Compound  Symmetry  System  Functional  Remark  Result  observed
WZnSr2O6  P21/c, #14  biaxially strained by +0.75% in the (001) plane  WC  -  theoretical energy band gap 3.00 eV  -
PtNbSe2Te2  P2/m, #10  -  GGA-PBE  doubtful: it includes the strain energy of another functional's geometry  heat of formation -0.37 eV/atom  -
AlGa3In2Sb6  P3m1, #156  -  SevenNet-l3i5 (machine-learned potential)  -  lowest q = 0 optical phonon frequency ν_opt (minus sign if imaginary) 21.12 1/cm  -
rhombohedral BaTiO3  R3m  -0.8% biaxial strain in the (0001) plane  DFT-LDA  -  cell volume per atom 12.2 Å³ per atom  unstrained BaTiO3 (R3m): volume 12.84 Å³/atom (diffraction)